Compound  Symmetry  System  Theory  Result  observed
Hg3AsS4Br  P6_3mc  -  PBE0  calculated VBM–CBM gap 3.20 eV  optical gap = 2.43 eV (taken as an indirect gap, at room temperature, from a Tauc plot of absorption, on a single crystal)
lacunar spinel GaMo4S8  F-43m  -  DFT-PBE  net magnetization 0.08 μB per atom  -
body-centered cubic molybdenum  -  -  MS2  aggregate shear modulus 132 GPa; orientation-averaged Young's modulus 341 GPa; Poisson's ratio (polycrystalline average) 0.297; elastic stiffness constant C11 501 GPa; elastic stiffness constant C12 169 GPa; elastic stiffness constant C13 169 GPa  shear modulus = 126 GPa (polycrystal, 293 K), Young's modulus = 343 GPa (bcc), Poisson's ratio = 0.293 (bcc), C11 = 462 GPa (single crystal, 300 K), C12 = 172 GPa (single crystal, 293 K)
triclinic copper tungstate  P-1  -  PBE+U  E_form -1.70 eV atom⁻¹  formation enthalpy = -1105 kJ/mol, or -1.9088 eV/atom (298 K)
filled skutterudite CeRu4P12  -  -  B3LYP  spin magnetic moment of Ce 0.94 Bohr magnetons  -
hcp holmium  P6_3/mmc  -  revPBE+D3  aggregate shear modulus 29.1 GPa; orientation-averaged Young's modulus 71.2 GPa; Poisson's ratio (polycrystalline average) 0.222; elastic stiffness constant C11 78.3 GPa; elastic stiffness constant C12 21.0 GPa; elastic stiffness constant C13 23.8 GPa  shear modulus = 26.4 GPa (single crystal, Hill average of measured single-crystal constants), Young's modulus = 64.8 GPa (hexagonal), Poisson's ratio = 0.231 (hcp, 300 K), C11 = 76.5 GPa (single crystal), C12 = 25.6 GPa (295 K, measured values compiled by Hearmon), C13 = 21 GPa (hexagonal, single crystal, 298 K)
wurtzite zinc oxide  -  -  DFT-r2SCAN  total (electronic + ionic) dielectric constant 9.1  static permittivity = 9 (wurtzite)
Ba2TbNbO6  I4/m  -  DFT-r2SCAN  total (electronic + ionic) dielectric constant 43.6  Ba(Tb0.5Nb0.5)O3 (alloy, complex perovskite): static permittivity = 39 (at microwave frequency)
lime (calcium oxide)  -  -  BLYP  mean atomic volume 14.4 Å^3/atom  volume = 13.97 Å³/atom (293 K, diffraction)
ZnSO4·7H2O  P2_12_12_1  -  vdW-DF-cx  aggregate shear modulus 11.9 GPa; orientation-averaged Young's modulus 31.2 GPa; Poisson's ratio (polycrystalline average) 0.311; elastic stiffness constant C11 40.1 GPa; elastic stiffness constant C12 22.0 GPa; elastic stiffness constant C13 21.5 GPa  -
cubic niobium nitride  -  -  revPBE  mean atomic volume 10.9 Å^3/atom  volume = 10.47 Å³/atom (diffraction)
wolframite-type zinc tungstate  -  -  DFT-HSE06  TD 372 K  -
α-ThSi2-type LaSi2  I41/amd  -  revTPSS  E_form -0.77 eV atom⁻¹  formation enthalpy = -44.4 kcal/mol (298 K)
orthorhombic LaGaO3  Pnma  on the r2SCAN+rVV10 structure  DFT-r2SCAN  high-frequency relative permittivity 4.63  -
rhombohedral CsGeCl3  R3m  -  revTPSS  mean atomic volume 33.2 Å^3/atom  -
Cs2NaBiCl6  Fm-3m  -  vdW-DF-cx  mean atomic volume 32.0 Å^3/atom  volume = 31.87 Å³/atom (298 K, diffraction)